Q: What does PBEsol give for B₄BeCr₃Si [No. 44]?
A: The calculated E_gap is 0.0 eV.

Q: What does DD-r2SCANH give for B₂C₂LiNa [No. 194]?
A: The calculated E_gap is 1.6 eV.

Q: What does HSE06 give for Cu₂SiTe₃ [No. 58]?
A: The calculated E_gap is 1.1 eV.

Q: What does HSE06 give for Cu₂Pb₅Se₆ [No. 12]?
A: The calculated E_gap is 0.6 eV.

Q: What does HSE06 give for orthorhombic BeN₂Si?
A: The calculated E_gap is 6.5 eV.

Q: What does HSE06 give for CdZnAs4 [P41]?
A: The calculated E_gap is 1.6 eV.

Q: What does HSE06 give for BiB3O6 [Pna21]?
A: The calculated E_gap is 5.1 eV.
When BiB3O6 (C2) is measured, the band gap is 4.55 eV (single crystal).

Task: estimate the HSE06 result for AgScTe₂ [No. 113].
Answer: calculated E_gap 1.0 eV

Task: estimate the r2SCAN result for HfN₆Ti₅ [No. 12].
Answer: calculated E_gap 0.0 eV

Task: estimate the r2SCAN+rVV10 result for InSbSe [No. 6].
Answer: calculated E_gap 1.1 eV

Task: estimate the r2SCAN+rVV10 result for HgLi₂SiTe₄ [No. 121].
Answer: calculated E_gap 1.2 eV

Q: What does r2SCAN give for F₆GaIn₂Na [No. 225]?
A: The calculated E_gap is 3.5 eV.

Q: What does r2SCAN give for NaBa4Y2B8O18Cl3 [P42nm]?
A: The calculated E_gap is 4.7 eV.

Q: What does HSE06 give for Ag₂HgSSnTe₃ [No. 8]?
A: The calculated E_gap is 0.6 eV.

Q: What does HSE06 give for Hg₂S₄Tl₂Zn [No. 60]?
A: The calculated E_gap is 1.7 eV.

Task: estimate the HSE06 result for NaGdTaNbO7 [Imma].
Answer: calculated E_gap 2.8 eV

Task: estimate the DD-r2SCANH with spin-orbit coupling result for anatase-type O₂Zr.
Answer: calculated E_gap 6.7 eV
In experiments on O2Zr (phase not stated), the band gap is 5.8 eV.

Q: What does r2SCAN give for CoGa2 [Fm-3m]?
A: The calculated E_gap is 0.0 eV.

Q: What does HSEsol give for AlO₆ScTe [No. 102]?
A: The calculated E_gap is 4.6 eV.

Task: estimate the r2SCAN+rVV10 result for BrHgI [No. 36].
Answer: calculated E_gap 2.3 eV
In the lab, BrHgI (alloy, Cmc21) shows a band gap of 2.7 eV (approximate absorption edge from UV-vis diffuse reflectance).

Task: estimate the HSE06 result for CdO₇SbSnY [No. 74].
Answer: calculated E_gap 3.7 eV

Task: estimate the HSE06 result for BiSb₃Te₆ [No. 160].
Answer: calculated E_gap 0.5 eV
Experimentally, BiSb3Te6 (alloy, R-3m) has a band gap of 0.17 eV (FTIR absorption edge).

Task: estimate the r2SCAN+U result for high-pressure delta-O₅V₂.
Answer: calculated E_gap 1.7 eV
When O5V2 (Pmmn) is measured, the band gap is 2.35 eV.

Task: estimate the r2SCAN+rVV10 result for Cl₁₂Ge₂PdRb₂ [No. 12].
Answer: calculated E_gap 2.1 eV